Simulation summary

When MoNb$_{4}$Ge$_{3}$ (I4/mcm, no. 140) is calculated with DFT (r2SCAN), the density of states N(E) averaged over approximately E$_{F}$ ± 0.4 eV is 0.555 states/eV per atom, the arithmetic mean of the Voigt and Reuss shear moduli is 106.0 GPa, the modulus of elasticity (Hill average) is 270.4 GPa, the single-crystal elastic constant C11 is 368.0 GPa, the single-crystal elastic constant C12 is 141.3 GPa and the single-crystal elastic constant C13 is 107.8 GPa.

When C$_{10}$H$_{6}$Cl$_{2}$N$_{2}$S$_{2}$ (P$\bar{1}$, no. 2) (at a pressure of 2 GPa) is calculated with r2SCAN+D3(BJ), the mean atomic volume is 11.1 Å³ per atom. Measurements on C10H6Cl2N2S2 (P-1) at ambient pressure find a volume of 12.72 Å³/atom (153 K, diffraction).

When NpAlGa (P63/mmc) is calculated with HISS, the net magnetization is 1.41 μB/atom.

When Ni$_{9}$PtFe$_{2}$ (P4/mmm, no. 123) is calculated with LDA (VWN), the net magnetization is 0.93 μB/atom.

When Cr$_{2}$Ti$_{2}$N$_{3}$ (I4/mmm, no. 139) (+6.75% shear deformation between [110] and [001]) is calculated with DFT (r2SCAN), the mean distance to the closest neighbouring atom is 1.988 Å, the d$_{min}$(Cr–first shell) is 1.989 Å and the longest Cr–neighbour distance in the first coordination sphere is 2.065 Å.

When VMnNi2 (I4/mmm) is calculated with DFT-PBEsol (remark: doubtful), the calculated VBM–CBM gap is 0.00 eV.

When Co$_{2}$Cr (Cmcm, no. 63) is calculated with r2SCAN+rVV10, the density of states N(E) averaged over approximately E$_{F}$ ± 0.2 eV is 1.052 states/eV per atom.

We ran hybrid DFT (HSE06) on MgCd5Se2Te4 (P3m1) and found that its calculated VBM–CBM gap is 1.28 eV.

We ran DFT (r2SCAN) on ScIn$_{4}$CuO$_{8}$ (F$\bar{4}$3m, no. 216) and found that its E$_{form}$ is -1.95 eV atom⁻¹.

We ran TASK on BiInSe$_{2}$ (R3m, no. 160) (uniaxially strained by +1.5% along [1$\bar{1}$00], zero transverse strain) and found that its harmonic mean of the directional hole effective masses is 0.253 m₀.

We ran DFT (r2SCAN) on CdSrBaP$_{2}$ (Cmc2$_{1}$, no. 36) and found that its harmonic mean of the directional hole effective masses is 0.379 m₀.

When Ni$_{5}$Pt$_{2}$Co (I4/mmm, no. 139) (uniaxially strained by -1.5% along [001]) is calculated with OFR2, the density of states N(E) averaged over approximately E$_{F}$ ± 0.2 eV is 1.101 states/eV per atom, the spin polarization near the Fermi level is -63.63 % and the maximum spin magnetic moment on a single atom is 1.955 μB.